Simulation summary

Compound; Symmetry; System; Functional; Result; measured
Hf2GeSiO8; Cmm2, No. 35; -; PBEsol; formation energy -2.86 eV per atom; -
TiSiO4; I41md; +1.5% biaxial strain in the (100) plane; rigid-ion Morse (force field); "energy relative to the unstrained cell 7.160 meV/atom; mean in-plane stress, positive in tension 7.902 GPa"; -
MoO3; Pm-3m; on the lattice of OsO3; LDA; calculated band gap 0.00 eV; unstrained MoO3 (Pnma): optical gap = 3.05 eV (approximate)
rutile MgF2; P4_2/mnm, No. 136; -; PW91; electron effective mass 0.52 electron masses; -
Li8VO6; R-3, No. 148; biaxial ε_∥ = +1.5%, (0001) plane; PBEsol; magnetic moment 0.07 μB per atom; -
SrHfCu10; P6/mmm, No. 191; biaxial ε_∥ = -1.5%, (10-10) plane; SevenNet-l3i5 (machine-learned potential); "energy relative to the unstrained cell 3.302 meV/atom; mean in-plane stress, positive in tension -2.442 GPa"; -
TiS2; -; 2D form; PBEsol; lowest optical phonon at the zone centre (negative if imaginary) 191.9 cm⁻¹; -
ordered Mg0.5Cd0.5Se; R3m, No. 160; biaxial ε_∥ = -1%, (10-10) plane; PBEsol; "energy relative to the unstrained cell 1.138 meV/atom; mean in-plane stress, positive in tension -0.670 GPa"; -
face-centered cubic Ti; -; -; CHGNet 0.3.0 (machine-learned potential); volume 17.4 Å³ per atom; Ti (P63/mmc): volume = 17.66 Å³/atom (diffraction)
Y3FeB7; Cmcm; -; PBE; largest spin moment on one atom 0.000 μB; -
Pt2Mo-type VNi2; Immm; -; PBE; volume 11.4 Å³ per atom; volume = 11.57 Å³/atom (diffraction)
MoSe2; -; sheet, +1% biaxial strain in its plane; PBEsol; ionization energy 5.40 eV; -
ZrMoN2; P-6m2; +1% biaxial strain in the (0001) plane, other dimensions held; PBEsol; "density of states within about 0.2 eV of the Fermi level 0.437 states/eV per atom; mean Fermi velocity 4.570 10⁵ m/s; energy relative to the unstrained cell 4.533 meV/atom; mean in-plane stress, positive in tension 5.716 GPa"; -
wurtzite BeO; P63mc; -; PBE0; calculated smallest direct gap 10.07 eV; band gap = 10.6 eV
YIn4N5; I4/m; +1.5% biaxial strain in the (001) plane, other dimensions held; PET-MAD-S 1.6 (machine-learned potential); "energy relative to the unstrained cell 6.615 meV/atom; mean in-plane stress, positive in tension 5.210 GPa"; -
Mg4Se3Te; P3m1; +1.6% uniaxial strain along [1-100]; PBEsol; static dielectric constant 7.7; -